Calculated properties

A neutral Na vacancy in NaSi2N3 [Cm] (36-atom cell) was studied in PBE0, where its calculated gap between filled and empty levels equals 0.000 eV.
A sheet of GaSe (under -1% of biaxial strain in its plane) was studied in PBEsol, where its ionization potential equals 5.95 eV.
Within PBE, monoclinic Mo9B5P [#12] (distant pair) is found to have a density of states within about 0.4 eV of the Fermi level of 0.608 states/eV per atom and an interaction energy of the pair (negative for attraction) of -0.083 eV.
Within PBEsol, tetragonal Li3Ag2 [#123] is found to have a density of states within about 0.2 eV of the Fermi level of 0.321 states/eV per atom.
A 2D slab of ordered In0.5Ga0.5Te was studied in PBE, where its electron affinity equals 3.91 eV.
triclinic Li3Ga2AlSO5 [#1] was studied in PBEsol, where its mean distance from S to its 6 nearest neighbours equals 2.391 Å.
Within HSEsol, the (100) surface plane of tetragonal SnSi2Ge3 [#119] (4.1 Å film with H-terminated surfaces) is found to have an electron affinity of 3.08 eV.
A (001) film of BaPtSi (about 10 Å thick (on the ordered crystal's own axes), with Ag for the outermost Pt) was studied in PBEsol, where its work function equals 2.99 eV.
Within PBE, the (001) surface plane of tetragonal LaNbO4 (film thickness 8.6 Å) is found to have a calculated smallest direct gap of 3.976 eV. Experiment gives bulk LaNbO4 (monoclinic fergusonite, C2/c) a band gap of 4.35 eV (powder, UV-vis diffuse reflectance).
InGa2AlO6 [R3] was studied in PBE+D3(BJ) (remark: doubtful: it includes the strain energy of another functional's geometry), where its energy of mixing from Ga3AlO6 and In3AlO6 in the R3 structure equals 19.99 meV/atom.
Within PBE, the (001) surface plane of pyrite-type PtBi2 (film thickness 13.4 Å) is found to have a calculated band gap of 0.00 eV. In the lab, bulk PtBi2 (β, Pa-3) shows a band gap of 0 eV (a metal, no gap).
Within SCAN, trigonal TaSiC2 [#156] is found to have a density of states within about 0.4 eV of the Fermi level of 0.393 states/eV per atom.
A 2D slab of O1-NiO2 (3L) was studied in PBE+D3(BJ), where its electron affinity equals 7.06 eV.
CrSiTe3 [R-3] was studied in PBE+D3(BJ), where its lattice constant a equals 6.752 Å and its lattice constant c equals 19.91 Å. In the lab, CrSiTe3 (R-3) shows a = 6.747 Å (hexagonal).
Within PBEsol, Ru2P [Pnma] is found to have a density of states within about 0.4 eV of the Fermi level of 0.899 states/eV per atom.
orthorhombic ordered NiGe0.25Si0.75 [#38] was studied in LDA, where its calculated band gap equals 0.00 eV.